DFT-PBEsol gives a two-dimensional crystal of HZO a lowest q = 0 optical phonon frequency ν_opt (minus sign if imaginary) of 65.64 1/cm.
DFT-PBE gives rock-salt sodium bromide (Fm-3m) (+1.5% biaxial strain in (111), no Poisson relaxation) (remark: without LO-TO splitting) a highest phonon wavenumber at q = 0 (without LO–TO splitting) of 118 1/cm. As measured, NaBr (Fm-3m) has a highest zone-centre phonon of 135 cm⁻¹ (film, far-infrared transmission).
PBE+D4 gives GaIn2SbAs2 (I-4m2) a volume of 28.8 Å³ per atom.
rev-vdW-DF2 predicts that Cd3ZnTe4 (P3m1) has an average electron effective mass of 0.04 m0.
DFT (LDA) predicts that diopside (calcium magnesium metasilicate) (C2/c) (+2% biaxial strain in (001), no Poisson relaxation) has a calculated direct gap Eg,dir of 4.975 eV.
MACE-MPA-0+D3(BJ) (machine-learned potential) predicts that InLiP2O6 (C2) has a lowest q = 0 optical phonon frequency ν_opt (minus sign if imaginary) of -148.7 1/cm.
PBE+D3 predicts that cesium hexafluorogermanate (Fm-3m) has a polycrystalline shear modulus in the Voigt-Reuss-Hill approximation of 5.24 GPa, a Hill-averaged Young's modulus of 14.15 GPa, a stiffness matrix element C11 of 23.30 GPa, a stiffness matrix element C12 of 12.07 GPa and a stiffness matrix element C44 of 5.00 GPa.
PET-OMat-S (machine-learned potential) gives KIn2CAs (P4mm) a polycrystalline shear modulus in the Voigt-Reuss-Hill approximation of 7.78 GPa, a Hill-averaged Young's modulus of 21.36 GPa, a stiffness matrix element C11 of 40.87 GPa, a stiffness matrix element C12 of 37.47 GPa, a stiffness matrix element C13 of 18.90 GPa and a stiffness matrix element C33 of 31.70 GPa.
PET-OMat-S (machine-learned potential) predicts that Sr2TiNbO6 (P4/mmm) (under biaxial strain of -3% in the (001) plane) has a volume of 12.5 Å³ per atom.
AM05 predicts that Cd2HgF6 (P-3m1) (+3% biaxial strain in (0001), no Poisson relaxation) has a calculated energy band gap of 1.85 eV.
MACE-MPA-0 (machine-learned potential) gives Mg5S3Se2 (R3m) a polycrystalline shear modulus in the Voigt-Reuss-Hill approximation of 18.50 GPa, a Hill-averaged Young's modulus of 49.60 GPa, a stiffness matrix element C11 of 78.44 GPa, a stiffness matrix element C12 of 42.91 GPa, a stiffness matrix element C13 of 34.80 GPa and a stiffness matrix element C33 of 84.54 GPa.
DFT (LDA) predicts that monoclinic Ni4B3 has a near-Fermi-level density of states (DOS, window half-width ≈ 0.4 eV) of 0.410 states/eV per atom.
DFT-PBE gives FeIrP (Amm2) (-1% biaxial strain in the (001) plane) a net spin moment of 0.69 μ_B/atom.
DFT-r2SCAN gives HfZr2N3 (Cm) (+1.2% [001] uniaxial strain) a volume of 12.0 Å³ per atom.
AM05 gives a sheet of HfNbSe2Te2 a ΔHf of -0.81 eV per atom.
CHGNet 0.3.0+D3(BJ) (machine-learned potential) predicts that Co2GeSi (P21) (-1% [100] uniaxial strain) has an E(ε) − E(0) of 0.331 meV/atom and an applied uniaxial stress (σ > 0 for tension) of -0.995 GPa.
DFT-PBEsol predicts that Rh2O3(II)-type indium oxide (remark: doubtful: it includes the strain energy of another functional's geometry) has a relative energy E_rel (reference: Ia-3 structure) of 39.37 meV/atom.
SevenNet-l3i5 (machine-learned potential) gives InGa2AlO6 (Cm) (remark: without LO-TO splitting) a highest phonon wavenumber at q = 0 (without LO–TO splitting) of 700 1/cm.
LAK gives CeH3O3 (P63/m) a calculated energy band gap of 0.32 eV.
SevenNet-l3i5 (machine-learned potential) predicts that Ni7AuIn4 (P-6m2) (at a pressure of 8 GPa) has a volume of 14.1 Å³ per atom.
WC gives W6CdSiSe6 (P-6) a volume of 18.9 Å³ per atom.
DFT-PBEsol gives InAuSb2 (P3m1) (fixed InGaSb2 cell) an avg. NN distance rNN of 2.695 Å and an average Au-site bond length (4 nearest neighbors) of 2.672 Å.
PET-MAD-S 1.6 (machine-learned potential) predicts that ZrSiC2 (P63mc) has a lowest q = 0 optical phonon frequency ν_opt (minus sign if imaginary) of 67.69 1/cm.
GW (G0W0 from PBE) predicts that 3R-copper aluminum oxide (under biaxial strain of +1.6% in the (0001) plane) has a calculated energy band gap of 3.19 eV.
MACE-MPA-0 (machine-learned potential) predicts that CoNi4Si10 (C2/m) (-1.5% [010] uniaxial strain) has an E(ε) − E(0) of 1.530 meV/atom and an applied uniaxial stress (σ > 0 for tension) of -2.435 GPa.
MACE-MPA-0 (machine-learned potential) predicts that LaIrGe3 (I4mm) (at a pressure of 6 GPa) has a volume of 19.4 Å³ per atom.
DFT-r2SCAN predicts that PbTi2SiO6 (P4mm) (fixed PbTi2GeO6 cell) has an avg. NN distance rNN of 1.917 Å and an average Si-site bond length (4 nearest neighbors) of 1.948 Å.
MACE-MPA-0 (machine-learned potential) predicts that Ba4HfSnZr2O12 (P4/mmm) has a volume of 15.1 Å³ per atom.
SevenNet-l3i5+D3(BJ) (machine-learned potential) gives Sc5GaN6 (P2/m) a ΔHf of -1.78 eV per atom.
PBEsol+D3(BJ) predicts that In4AlBPAs5 (Cm) (remark: doubtful: the gap is so narrow that the bands may be crossed or inverted) has a calculated direct gap Eg,dir of 0.051 eV.
DFT-r2SCAN predicts that Ca3GeSe4 (Pmmm) has a ρ of 4.161 g/cm3, an avg. NN distance rNN of 2.915 Å, a length of lattice vector a of 4.152 Å, a b-axis length of 5.877 Å, a lattice parameter c of 8.321 Å and an average Ge-site bond length (6 nearest neighbors) of 2.908 Å.
DFT-PBE gives SrCa2F6 (I4/mmm) (under biaxial strain of -2% in the (001) plane) an εs of 8.0.